DFT results

We ran PET-MAD-S 1.6 (machine-learned potential) on NbAlN (P4/nmm) and found that its formation energy from the elements is -0.70 eV atom⁻¹.

When ZrSi4C5 (P3m1) is calculated with PBEsol, the cell volume per atom is 11.4 A^3/atom.

We ran LAK on PdNiGe2 (P21/m) (-1.5% uniaxial strain along [010]) and found that its density of states within about 0.2 eV of the Fermi energy is 0.326 states/eV per atom.

When RuNiSn8 (I-4c2) is calculated with vdW-DF-cx, the formation energy from the elements is -0.08 eV atom⁻¹.

When Cu2Mn2AsP (P4mm) is calculated with r2SCAN (remark: not the ground state), the net spin moment is 1.04 μ_B/atom.

When KNaMgF4 (I4mm) is calculated with SevenNet-l3i5 (machine-learned potential), the formation energy from the elements is -3.12 eV atom⁻¹.

When rock salt hafnium nitride (-1.2% equibiaxial strain in (001)) is calculated with PBEsol, the lowest Γ-point phonon frequency excluding acoustic modes (imaginary reported as negative) is 498.3 cm-1.

When tetragonal perovskite SZO (under uniaxial strain of -3% in the [110] direction) is calculated with PBE, the E(ε) − E(0) is 9.712 meV atom⁻¹ and the axial stress under uniaxial loading (tensile positive) is -7.465 GPa.

We ran HSE06@PBE on GeSi2N4 (Pm) and found that its computed band gap Eg is 4.99 eV.

When rock salt cadmium telluride is calculated with PBEsol (remark: without LO-TO splitting), the ω_max(Γ) is 90 cm-1. Experimentally, CdTe (F-43m) has a highest zone-centre phonon of 141 cm⁻¹ (Raman scattering).

We ran PET-MAD-S 1.6 (machine-learned potential) on NaLiClBr (R3m) and found that its lowest Γ-point phonon frequency excluding acoustic modes (imaginary reported as negative) is 90.16 cm-1.

We ran r2SCAN on Ca2CrMoO8 (I-4m2) (remark: doubtful) and found that its average electron effective mass is 2.07 m_0.

When tausonite (STO) (-3.6% (110) biaxial strain, out-of-plane dimension fixed) is calculated with rigid-ion Morse (force field), the E(ε) − E(0) is 44.76 meV atom⁻¹ and the half-trace of the in-plane stress tensor (compression negative) is -18.05 GPa.

When WMoS2Se2 (Pm) is calculated with PBE+D3(BJ), the cell volume per atom is 18.6 A^3/atom.

We ran rev-vdW-DF2 on WMoP2Br2 (P-6m2) and found that its a-axis lattice constant is 3.227 Å, its unit-cell edge length c is 12.42 Å, its density ρ is 7.437 g/cm^3, its mean NN distance is 2.552 Å, its minimum first-shell distance around Mo is 2.644 Å and its largest Mo–ligand distance in the first coordination shell is 2.644 Å.

We ran r2SCAN+rVV10 on WMo3Te8 (P-6m2) (remark: doubtful) and found that its mh* (harmonic average over directions) is 1.467 m_0.

When LaLuAl2O6 (P4/mmm) is calculated with PBE, the cell volume per atom is 10.6 A^3/atom.

We ran PBEsol on Ti3PtSi4 (Pm) and found that its cell volume per atom is 14.5 A^3/atom.

We ran r2SCAN on a free-standing 2D crystal of ReSSe (fixed VSSe cell) and found that its work function Φ is 4.76 eV.

We ran PBE on Ca2SnTiO6 (Amm2) (remark: without LO-TO splitting) and found that its ω_max(Γ) is 759 cm-1.

We ran SevenNet-0+D3(BJ) (machine-learned potential) on Al2AsBi (P-4m2) and found that its lowest Γ-point phonon frequency excluding acoustic modes (imaginary reported as negative) is 74.13 cm-1.

We ran revPBE on In2GaAlO6 (R3) (under uniaxial strain of +1% in the [0001] direction) and found that its mh* (harmonic average over directions) is 1.681 m_0.

When Hf2ZrTiN4 (Cm) (-3% biaxial strain in the (001) plane) is calculated with LDA, the cell volume per atom is 10.4 A^3/atom.

When CdZnTe2 (Pmc21) is calculated with PET-MAD-S 1.6 (machine-learned potential) (remark: without LO-TO splitting), the ω_max(Γ) is 179 cm-1.

When Ti2GeO6 (C222) (on the lattice of Ti2SnO6) is calculated with PBE, the mean NN distance is 1.831 Å and the average distance from the Ge site to its 4 nearest neighbors is 1.808 Å.

When InGa3O6 (R3) is calculated with HSE06@PBE, the computed lowest direct bandgap is 3.550 eV. Measurements on In0.5Ga1.5O3 (alloy, monoclinic beta-Ga2O3 type (dominant), C2/m) find a band gap of 4.55 eV (film).

When Ba2PtCdC6 (Fm-3m) is calculated with LDA, the density of states within about 0.2 eV of the Fermi energy is 1.088 states/eV per atom.

When In6WO12 (R-3) is calculated with CHGNet 0.3.0 (machine-learned potential), the cell volume per atom is 12.8 A^3/atom. When it is measured, the volume is 12.19 Å³/atom (diffraction).

We ran r2SCAN on tetragonal BTO (under uniaxial strain of +2% in the [100] direction) and found that its unit-cell edge length c is 4.072 Å, its density ρ is 5.935 g/cm^3, its mean NN distance is 2.091 Å, its largest O–ligand distance in the first coordination shell is 2.031 Å and its ⟨ε⊥⟩ is -0.689 %. In experiments on unstrained BaTiO3 (P4mm), the density is 6.017 g/cm³ (theoretical (fully dense) density). In experiments on unstrained BaTiO3 (tetragonal, P4mm), a = 3.98, c = 4.018 Å.

When CdSnO3 (C2/m) (+2% biaxial strain in the (001) plane) is calculated with LDA, the a-axis lattice constant is 14.20 Å, the unit cell dimension b is 3.325 Å, the unit-cell edge length c is 6.019 Å, the density ρ is 6.771 g/cm^3, the mean NN distance is 2.045 Å and the minimum first-shell distance around O is 1.973 Å. Measurements on unstrained CdSnO3 (perovskite type, Pnma) find a density of 7.615 g/cm³ (X-ray cell volume).

We ran rSCAN on Sn2Si3Ge5 (I-4m2) (-1.2% equibiaxial strain in (001)) and found that its computed band gap Eg is 0.36 eV.

When HfSnO4 (P2_1/m) (fixed HfTiO4 cell) is calculated with LDA, the average electron effective mass is 0.51 m_0.